Simulation summary

Formula, Symmetry, Case, Theory, Remark, Result, experiment
SnHfO4, P-4m2, -, GW (G0W0 from LDA), -, calculated band gap Eg 3.05 eV, -
Sb2AlP3, P-6m2, -, MACE-MPA-0 (machine-learned potential), -, average volume per atom 25.6 Å³/atom, -
Al2GaNAs2, Imm2, -, PBE, -, density of electronic states g(E) within roughly 0.2 eV on either side of the Fermi level 0.027 states/eV per atom, -
Al3As2Sb, Cm, -, PBEsol, -, average volume per atom 24.9 Å³/atom, -
MnPbS3, P63mc, -, r2SCAN, doubtful: it includes the strain energy of another functional's geometry, E_form -0.57 eV/atom, -
ordered Hg0.5Mg0.5Se, P63mc, -, r2SCAN, -, average volume per atom 27.9 Å³/atom, -
ordered InAs0.5P0.5, P3m1, +2% biaxial strain in the (0001) plane, B3PW91, -, calculated Eg^dir 0.890 eV, -
ordered ReSe1.5Te0.5, P3m1, -, PBE+D3(BJ), -, E_form -0.01 eV/atom, -
monoclinic HfO2, -, -, r2SCAN, -, hole eff. mass (directional harmonic avg.) 2.485 m₀, -
NiRu2, P4/nmm, "+2% biaxial strain in the (100) plane, other dimensions held", vdW-DF, -, density of electronic states g(E) within roughly 0.2 eV on either side of the Fermi level 1.366 states/eV per atom, -
ordered Ga0.25Al0.75N, Pmc21, Pmc21 order with 33% unlike pairs, MACE-MPA-0 (machine-learned potential), -, average volume per atom 10.9 Å³/atom, -
Al2Mg2O5, P-1, -, PBE, -, average volume per atom 11.2 Å³/atom, -
ordered MoS0.25Se1.75, Pm, +2% uniaxial strain along [100], rVV10, -, electron band mass 0.80 m₀, -
PtSnTaS6, P3m1, at 1 GPa, r2SCAN, -, calculated band gap Eg 0.00 eV, -
ordered Sn0.5Ge0.5BiSbS4, P2, -, HSE06, "doubtful: the step to a band edge, which was taken from another method's bands, may not hold here", calculated band gap Eg 0.00 eV, -
epsilon-FeSi-type NiSi, -, -1.2% uniaxial strain along [001], PET-OMat-S (machine-learned potential), -, average volume per atom 11.4 Å³/atom, unstrained NiSi (Pnma): volume = 12.09 Å³/atom (diffraction)